Q: What does DFT-PBE give for Al1 In3 Sb4 in #6 (+2% uniaxial strain along [100], other dimensions held)?
A: The avg. NN distance rNN is 2.812 Å, the minimum distance from Al to its nearest neighbors is 2.735 Å and the distance from aluminum to the furthest atom in its first coordination sphere is 2.776 Å.

Task: estimate the DFT-PBE result for tetragonal zirconium oxide (+3% shear strain between [001] and [100]).
Answer: average electron effective mass 0.82 m_e

Q: What does LAK give for Si3GeO8 in P2?
A: The calculated min. direct gap is 5.211 eV.

Task: estimate the DFT-PBEsol result for C4 Si3 Ti1 in #115.
Answer: hole effective mass mh* harmonically averaged over directions 0.653 m_e, G_VRH 94.66 GPa, isotropic Young's modulus in the Voigt–Reuss–Hill (VRH) scheme 246.0 GPa, elastic stiffness coefficient c11 430.1 GPa and elastic stiffness coefficient c12 42.06 GPa

Task: estimate the DFT-PBEsol result for a 2D slab of indium(II) selenide (-1.6% uniaxial strain in its plane, at right angles to a shortest lattice vector).
Answer: E_strained − E_unstrained 1.517 meV atom⁻¹ and uniaxial stress (tension positive) -0.830 N/m

Task: estimate the DFT-PBE result for As1 In6 P4 Sb1 in #5 (+3.6% shear strain between [100] and [010]).
Answer: avg. NN distance rNN 2.611 Å, minimum distance from P to its nearest neighbors 2.578 Å and distance from phosphorus to the furthest atom in its first coordination sphere 2.629 Å

Q: What does PBE0 give for C4 Si3 Sn1 in #156?
A: The calculated band gap is 2.64 eV.

Q: What does DFT-PBEsol give for AgBi2S3Br in P21/m (-1.2% uniaxial strain along [100])?
A: The hole effective mass mh* harmonically averaged over directions is 0.607 m_e, the E_strained − E_unstrained is 0.521 meV atom⁻¹ and the uniaxial stress σ (positive in tension) is -0.533 GPa.

Q: What does DFT-PBEsol give for zirconium sulfocarbide MAX phase?
A: The average volume per atom is 15.1 Å³ per atom.
Experiment gives it a volume of 15.12 Å³/atom (diffraction).

Task: estimate the DFT-r2SCAN result for As1 Ba1 Cd1 F1 in #129 (+3% uniaxial strain along [001], other dimensions held).
Answer: average electron effective mass 0.26 m_e

Task: estimate the DFT (LDA) result for Mo1 Se4 Ti1 in #10.
Answer: calculated band gap 0.00 eV

Q: What does SCAN give for Al1 As1 Bi1 In1 in #160?
A: The formation energy from the elements is -0.19 eV/atom.

Q: What does SevenNet-l3i5 (machine-learned potential) give for a 2D slab of molybdenum(IV) sulfide (+0.8% uniaxial strain in its plane, at right angles to a shortest lattice vector)?
A: The lowest zone-centre optic mode frequency (negative when imaginary) is 244.7 cm-1.

Q: What does DFT-PBEsol give for molybdenum boron carbide in #119 (-2% biaxial strain in the (001) plane)?
A: The strain component in the direction normal to (001) is 4.532 %.

Task: estimate the vdW-DF2 result for 1T-HfSe2 in P-3m1.
Answer: hole effective mass mh* harmonically averaged over directions 0.618 m_e

Q: What does PBE0@PBE give for a 2D slab of As1 Br1 Zr1 (remark: doubtful)?
A: The electron affinity χ is 2.76 eV.

Task: estimate the PBE+D3(BJ) result for Al4 S1 Se1 Te2 in #8 (remark: without LO-TO splitting).
Answer: highest-frequency Γ mode without LO–TO splitting 454 cm-1

Task: estimate the HSE06@PBE result for a 2D slab of thallous bromide (+1.6% biaxial strain in its plane).
Answer: calculated band gap 3.87 eV

Task: estimate the DFT-PBE result for Al1 N2 Sc1 in #156 (+3% biaxial strain in the (0001) plane).
Answer: a-axis length 3.441 Å, c 4.952 Å, crystallographic density Dx 3.269 g/cm^3, avg. NN distance rNN 1.966 Å, minimum distance from Al to its nearest neighbors 1.897 Å and distance from aluminum to the furthest atom in its first coordination sphere 2.027 Å

Task: estimate the revPBE result for As1 S3 Sb3 in #160.
Answer: calculated band gap 1.46 eV

Q: What does r²SCAN+rVV10 give for Mo6 Na1 Se8 in #148?
A: The DOS within ~0.4 eV of EF is 0.488 states/eV per atom.

Q: What does vdW-DF-cx give for a 2D slab of Ga2 Se1 Te1?
A: The lowest zone-centre optic mode frequency (negative when imaginary) is 45.48 cm-1.

Q: What does vdW-DF-C09 give for As1 P1 Ta2 in #44 (-1% biaxial strain in the (001) plane)?
A: The DOS within ~0.2 eV of EF is 0.137 states/eV per atom, the E_strained − E_unstrained is 3.804 meV atom⁻¹ and the average in-plane normal stress (+ tensile, − compressive) is -3.736 GPa.

Q: What does r²SCAN+rVV10 give for thorium orthogermanate in #141 (-3% uniaxial strain along [100])?
A: The E_strained − E_unstrained is 11.23 meV atom⁻¹ and the uniaxial stress σ (positive in tension) is -8.555 GPa.

Task: estimate the DFT-PBE result for Ge2 Sc2 Te5 in #8.
Answer: crystallographic density Dx 5.467 g/cm^3, avg. NN distance rNN 2.840 Å, a-axis length 13.28 Å, lattice parameter b 5.954 Å, c 9.417 Å and β (conventional cell) 134.6 degrees

Q: What does DFT-PBE give for KTaO3 in Pm-3m?
A: The a-axis length is 4.029 Å, the crystallographic density Dx is 6.808 g/cm^3 and the avg. NN distance rNN is 2.181 Å.
Experimentally, KTaO3 (Pm-3m) has a = 3.989 Å (perovskite, cubic, 298 K) and a density of 6.97 g/cm³ (perovskite).

Q: What does DFT-HSE06 give for ruthenium oxide in #205?
A: The calculated band gap is 0.00 eV.
Experimentally, RuO2 (P42/mnm) has a band gap of 0 eV (a metal, no gap).

Task: estimate the WC result for anti-CdCl2-type cesium monoxide.
Answer: average volume per atom 35.2 Å³ per atom
When Cs2O (R-3m) is measured, the volume is 33.10 Å³/atom (diffraction).

Task: estimate the DFT-PBE result for Al1 As1 In1 P1 in #160 (-0.8% biaxial strain in the (11-20) plane).
Answer: a-axis length 4.116 Å, c 20.04 Å, crystallographic density Dx 4.170 g/cm^3, avg. NN distance rNN 2.440 Å, minimum distance from In to its nearest neighbors 2.543 Å and distance from indium to the furthest atom in its first coordination sphere 2.656 Å

Q: What does DFT-PBE give for K3Cl2I in P-6m2 (at 2 GPa)?
A: The average electron effective mass is 0.42 m_e.

Q: What does PET-MAD-S 1.6 (machine-learned potential) give for theta-aluminium oxide in #12 (+2% biaxial strain in the (001) plane)?
A: The average volume per atom is 9.7 Å³ per atom.
As measured, unstrained Al2O3 (C2/m) has a volume of 9.37 Å³/atom (diffraction).

Q: What does EAM (force field) give for Co1 Cu1 Pd1 in #164?
A: The average volume per atom is 12.8 Å³ per atom.